First-principles data

Crystal, Space group, Method, Remark, Result, observed
triclinic Li2Mn2OF6, "P-1, no. 2", r2SCAN+U, the magnetic order is undecided, net spin moment 0.7 Bohr magnetons per atom, -
Ni2Rh2Pt, I4/mmm, r2SCAN, -, theoretical density 13.29 g cm⁻³; cohesion energy 5.20 eV/atom; density of states at the Fermi level 0.999 per eV per atom, -
orthorhombic barium tantalum oxynitride (BaTaO2N), "Pmc2_1, no. 26", r2SCANh, -, calculated lowest direct bandgap 2.66 eV; calculated band-gap energy (incl. SOC) 2.54 eV; theoretical density 8.61 g cm⁻³; E_hull (compound itself excluded from the hull) -38 meV/atom, "BaTaO2N (cubic perovskite, Pm-3m): band gap 1.8 eV (powder, diffuse reflectance)"
hexagonal Li2IrSi3, "P6_3/mmc, no. 194", r2SCAN, -, theoretical density 5.70 g cm⁻³; E_hull (compound itself excluded from the hull) -27 meV/atom; cohesion energy 4.56 eV/atom; density of states at the Fermi level 0.24 per eV per atom, -
arsenolite (As4O6), Fd-3m, HSE06, -, calculated band gap 5.4 eV, band gap 4.0 eV (senarmontite type)
B1 hafnium nitride, -, PBEsol, -, resistivity ρ at 300 K 11 micro-ohm cm, "resistivity 33 μΩ cm (rock-salt, bulk, approximate)"
ZnV2WO6, R3, r2SCAN+U, -, bulk elastic modulus 90 GPa, -
monoclinic Sc3SiTe2(131) slab, "C2/m, no. 12", r2SCAN, -, work function Φ 3.7 eV, -
orthorhombic B4AsP3, "Pmn2_1, no. 31", HSE06, -, net spin moment 0.0 Bohr magnetons per atom, -
tetragonal RuPtAl2(211) slab, "P4/mmm, no. 123", r2SCAN, -, work function Φ 4.6 eV, -
rhombohedral Cu6Cr3RhMo4O24, "R-3, no. 148", "HSE06, on the structure from r2SCANh", -, high-frequency dielectric constant (HSE06) 7.46, -
L12 CoPd3, -, r2SCAN, -, formation energy per atom 0.0 eV/atom, -